DFT results

HSE06 run on Bi14MoO24 [P1, triclinic], (1-11) surface plane, BiO termination above Bi2O2, from the bulk band edges finished: electron affinity = 2.03 eV
r2SCAN with HSE06 band edges run on Y4Ti3GeO14 [R-3m, rhombohedral], Al substituting for Ge (remark: further charges may be stable) finished: transition level above valence band (+2/-1) = 0.85 eV, transition level below conduction band (+2/-1) = 3.64 eV
r2SCAN run on Cu2InAlS4 [I-4], (101) surface, ending in S over Al, from the bulk band edges finished: ionization potential = 5.54 eV
r2SCAN+rVV10 with HSE06 band edges run on orthorhombic SiS2, Al substituting for Si finished: unpaired electrons (charge 0) = 1, unpaired electrons (charge -1) = 0.00
r2SCAN with HSE06 band edges run on alpha-GaN, interstitial Cr (remark: further charges may be stable) finished: unpaired electrons (charge +3) = 3, unpaired electrons (charge +2) = 4, unpaired electrons (charge +1) = 5
r2SCAN with HSE06 band edges run on Ca4MgSi2N6 [Fddd, orthorhombic], Li substituting for Mg, defect formation energy minimized over growth conditions (remark: further charges may be stable) finished: formation energy with Fermi level at valence band top (charge 0) = 1.41 eV, formation energy with Fermi level at valence band top (charge -1) = 2.00 eV
HSE06 run on monoclinic HfO2, Sc–Zr complex (Sc(Hf)–Zr(Hf)) finished: transition level above valence band (+1/0) = 0.27 eV, transition level below conduction band (+1/0) = 5.42 eV, transition level above valence band (0/-1) = 0.54 eV, transition level below conduction band (0/-1) = 5.15 eV
r2SCAN run on cubic Hf3N4 finished: calculated least direct gap = 1.36 eV, calculated band gap with spin-orbit coupling = 1.25 eV [expt.: band gap = 1.8 eV (cubic Th3P4 type, nearly direct; spectroscopy combined with theory, soft X-ray spectroscopy), band gap = 2.05 eV (soft X-ray absorption and emission spectroscopy)]
r2SCAN run on Cd2GeP4 [Pnma, orthorhombic], (100) surface plane, Cd2GeP2 termination above 2 P, from the bulk band edges finished: ionization potential = 5.10 eV
HSE06 run on MgBeS2 [I-42d, tetragonal], (101) surface plane, a half-occupied layer of S termination above Mg, from the bulk band edges finished: electron affinity = 2.79 eV
r2SCAN with HSE06 band edges run on Y4Zr3O12 [P-1, triclinic], Tm substituting for Y, 2i, frac. coords. 0.3 0.13 0.61, growth conditions minimizing the defect's E_form finished: formation energy with Fermi level at valence band top (charge 0) = 0.11 eV
HSE06 run on beta-Si3N4, B substituting for N, 2c site (1/3, 2/3, 0.25) finished: zero phonon line (hole capture at charge -1) = 3.73 eV, relaxation energy (hole capture at charge -1) = 1.09 eV, mean phonon energy (hole capture at charge -1) = 71 meV, lower bound on the Huang Rhys factor (hole capture at charge -1) = 15.4, classical barrier to nonradiative capture (hole capture at charge -1) = 1.60 eV, emission peak if radiative (hole capture at charge -1) = 2.64 eV
HSE06 run on Rb4CdBr6 [R-3c], (10-11) surface, ending in Br over 2 Rb, from the bulk band edges finished: electron affinity = 1.77 eV
r2SCAN run on La2Sn5 [Cmmm, orthorhombic], (010) surface plane, Sn termination above La finished: surface energy = 0.78 J/m²
r2SCAN run on Zn2Ti3O8 [C2/m, monoclinic], neutral O vacancy, Wyckoff 4i, x = 0.39, y = 0, z = 0.27, oxygen-rich growth finished: formation energy = 5.21 eV
r2SCAN with HSE06 band edges run on PdF4 [Fdd2, orthorhombic], F interstitial finished: unpaired electrons (charge +1) = 0.00, unpaired electrons (charge 0) = 1, unpaired electrons (charge -1) = 0.00
r2SCAN with HSE06 band edges run on La2SnS5 [Pbam], La vacancy, in the growth that favours it most finished: formation energy with Fermi level at valence band top (charge +1) = 1.24 eV, formation energy with Fermi level at valence band top (charge -1) = 1.73 eV, formation energy with Fermi level at valence band top (charge -2) = 2.92 eV, formation energy with Fermi level at valence band top (charge -3) = 3.20 eV
r2SCAN run on Ruddlesden–Popper La4Co3O10 [P2_1/c, monoclinic], (010) surface plane, a half-occupied layer of O termination above O, pattern: 1 of 2 that end so finished: surface energy = 1.25 J/m²
r2SCAN with HSE06 band edges run on anorthite (CaAl2Si2O8) [P-1, triclinic], Al-on-Si antisite defect, 2i Wyckoff site with reduced coordinates (0.4, 0.76, 0.45) finished: transition level above valence band (0/-1) = 1.43 eV, transition level below conduction band (0/-1) = 5.30 eV
HSE06 run on InGaZnO4 [P2/m, monoclinic], Mg–Zn complex (Mg(Zn)–Zn(Ga)), long-range-ordered alloy finished: binding energy (positive if they attract) (Mg_Zn(0) + Zn_Ga(0) → Mg_Zn–Zn_Ga(0)) = 0.04 eV, binding energy (positive if they attract) (Mg_Zn(0) + Zn_Ga(-1) → Mg_Zn–Zn_Ga(-1)) = 0.04 eV
HSE06 run on Ba2TeSe [R-3m, rhombohedral], (10-14) surface plane, Ba2TeSe termination above Ba2TeSe, from the bulk band edges finished: electron affinity = 2.32 eV
r2SCAN run on rutile VO2 [P42/mnm], (110) surface, ending in O over V2O2 finished: outer atoms move out from slab middle (O) = 0.12 Å
HSE06 run on CaScS2F [P4/nmm], (100) surface, ending in CaScS2F over CaScS2F, from the bulk band edges finished: ionization potential = 6.82 eV
r2SCAN with HSE06 band edges run on BaAl2(P2O7)2 [P-1, triclinic], O interstitial finished: transition level above valence band (-1/-2) = 3.83 eV, transition level below conduction band (-1/-2) = 3.64 eV